Crystal	Space group	System	Method	Remark	Mean atomic volume [A^3/atom]	measured
scandium gallium aluminum oxide Sc2GaAlO6	P-6m2, hexagonal	-2.4% uniaxial strain along [11-20]	DFT-PBEsol	-	10.6	-
CoRuAl intermetallic	F-43m, cubic	-	DFT-r2SCAN	-	15.6	-
TiTaRuAl intermetallic	P4mm, tetragonal	-	PET-OMat-S (machine-learned potential)	-	16.0	-
indium(III) antimonide	-	-1% uniaxial strain along [001]	PET-OMat-S (machine-learned potential)	-	36.4	unstrained InSb (F-43m): volume = 33.85 Å³/atom (diffraction)
B2NP	P-6m2, hexagonal	-	PBE+D3(BJ)	-	12.0	-
Mn6PtAl2	P-62m	at 15 GPa	DFT-PBEsol	doubtful	11.1	-
breithauptite (nickel antimonide)	-	-	DFT-PBE	-	18.0	volume = 17.28 Å³/atom (diffraction)
Li2InSn intermetallic	Fm-3m, cubic	-	DFT-PBEsol	-	19.0	-